First-principles data

## alpha-quartz silica
GGA-PBEsol results
V/N: 13 Å³/atom
experiment: volume 12.55 Å³/atom (diffraction)

## NbF2Cl2 [#13], at 4.5 GPa
HSE06+D3(BJ) results
V/N: 17 Å³/atom

## chalcopyrite zinc germanium arsenide, +2.4% biaxial strain in the (001) plane
Hartree-Fock results
V/N: 25 Å³/atom
experiment: unstrained ZnGeAs2 (I-42d): volume 22.40 Å³/atom (diffraction)

## wurtzite indium arsenide, +1.6% uniaxial strain along [0001]
SCAN0 results
V/N: 28 Å³/atom
experiment: unstrained InAs (F-43m): volume 27.79 Å³/atom (diffraction)